crystal	symmetry	case	theory	remark	ionization potential [eV]	expt.
YSc2N3	-	(110) surface slab, ≈9-Å-thick layer, film plane {100} in the underlying cubic frame	PBE	-	3.2	-
InAlPAs	R3m	(11-20) surface, 8.1 Å film	PBE	-	5.2	-
TaNbAsP (010)	Imm2, orthorhombic	3.4 Å thick	PBEsol	-	4.9	-
MoSeTe	P-3m1	sheet, 1 layer	PBE	doubtful	4.8	-
ordered Ba0.5Sr0.5O (110)	P4/mmm, tetragonal	5.4 Å thick	revPBE	-	2.2	-
MgTiO3	-	(0001) surface slab, approximately 9 Å thick, with Ge on the outermost Mg sites	PBE	-	6.1	-
GaAlPSb	-	(11-20) surface slab, roughly 8 angstroms thick, using the ordered phase's crystallographic axes, outermost antimony atoms replaced by bismuth	HSE06@PBE	-	5.1	-
VNbO4 (110)	I41md, tetragonal	9.4 Å thick	HSE06	doubtful: this k-mesh is coarse for a metal	7.0	-
Li2O	Fm-3m	(111) surface, 13.2 Å film	RPBE	-	3.7	-
GeSiO4	C2221	(110) surface, 10.2 Å film	PBE	-	8.3	-
PbTe (110)	Fm-3m, cubic	13.5 Å thick	r2SCAN+rVV10	-	4.9	PbTe (Fm-3m): ionisation energy 5 eV (sum of gap and electron affinity)
antiferrodistortive SrTiO3 (100)	-	8.2 Å thick	PBEsol	-	6.2	SrTiO3 (cubic perovskite, Pm-3m): ionisation energy 7.5 eV ((001) face, photoelectron spectroscopy)
W2Te3S	-	sheet	PBE	doubtful	4.6	-
SnPtSe4	P2/m, monoclinic	nanosheet, 1 layer thick	PBE+D3(BJ)	-	5.4	-
karrooite (MgTi2O5)	Cmcm	(001) surface, 10.1 Å film	PBEsol	-	6.2	-
ordered PbSe0.5S0.5 (110)	P4/mmm, tetragonal	6.1 Å thick	PBE	-	4.4	-
LaYO3	P3m1	(11-20) surface, 3.8 Å film	PBEsol	-	4.4	-
ZrGeTe4 (110)	Cmc21, orthorhombic	11.5 Å thick	r2SCAN	-	4.9	-
SiO2 (100)	Pna21, orthorhombic	5.1 Å thick	PBE+D4	-	8.7	SiO2 (amorphous): ionisation energy 9.4 eV
W3S4Se2	-	nanosheet	PBE	doubtful	5.8	-
arsenopyrite FeAsS (010)	-	14.0 Å thick	r2SCAN+rVV10	doubtful	4.9	-
SnSi2CGe2 (100)	Imm2, orthorhombic	3.8 Å thick	r2SCAN+rVV10	-	5.2	-
rhombohedral In2O3 (0001)	-	7.4 Å thick	PBE	-	6.6	In2O3 (Ia-3): ionisation energy 8.15 eV
MgSiO3 (001)	C2/m, monoclinic	5.6 Å thick	PBE	-	6.4	-